Ca2ZnN2 in I4/mmm was studied in r²SCAN+rVV10, where its formation energy equals -0.91 eV/atom. When Ca2ZnN2 (I4/mmm) is measured, the formation enthalpy is -379 kJ/mol (298 K, calorimetry).

HfNF in P21/c (no spin) was studied in r²SCAN, where its volume equals 12.4 Å³/atom.

CuCdGaS3 in C222_1 was studied in HSE06+D3, where its formation energy equals -0.71 eV/atom.

Ag2BeSnS4 in I-42m was studied in r²SCAN, where its electronic permittivity by r2SCAN equals 6.65.